Computed values

[isotropic Eliashberg theory in PBEsol] LiAuGe [P6_3/mmc, No. 194]: superconducting Tc within the isotropic approximation to Eliashberg theory = 2.5 K
[isotropic Eliashberg theory in PBEsol] TiNb3 [Immm, No. 71]: superconducting Tc within the isotropic approximation to Eliashberg theory = 17.0 K; vs measured: Ti0.25Nb0.75 (alloy, Im-3m): superconducting temperature = 9.93 K (nominal composition, magnetic)
[isotropic Eliashberg theory in r2SCAN] Ba3SrSi8 [P-3m1, No. 164], spin-orbit: if heavy: superconducting Tc within the isotropic approximation to Eliashberg theory = 0.0 K
[isotropic Eliashberg theory in r2SCAN] lutetium nickel borocarbide [I4/mmm, No. 139]: superconducting Tc within the isotropic approximation to Eliashberg theory = 19.1 K; vs measured: superconducting temperature = 16.6 K
[Eliashberg theory (on r2SCAN's linear response, with PBEsol's spin-orbit correction)] Hf5Si3 [P6_3/mcm, No. 193], spin-orbit: if heavy: superconducting Tc within the isotropic approximation to Eliashberg theory = 0.0 K, r2SCAN superconducting critical temperature from the anisotropic Eliashberg equations with any spin–orbit coupling (SOC) correction applied = 0.0 K, electron-phonon coupling constant λ = 0.28, logarithmic average phonon frequency ω_log in r2SCAN, including any spin-orbit correction = 15.9 meV, Sommerfeld coefficient γ (r2SCAN, SOC-corrected where applicable) = 8.90 mJ/(mol K²), λ⟨ω²⟩ (r2SCAN, with any SOC correction) = 116 meV²
[isotropic Eliashberg theory in r2SCAN] Ti8CN7 [Fm-3m]: superconducting Tc within the isotropic approximation to Eliashberg theory = 6.9 K